## TlSbTe2 [R-3m]
r²SCAN+rVV10 results
volume: 33 Å³ per atom
measured: volume = 32.93 Å³/atom (diffraction)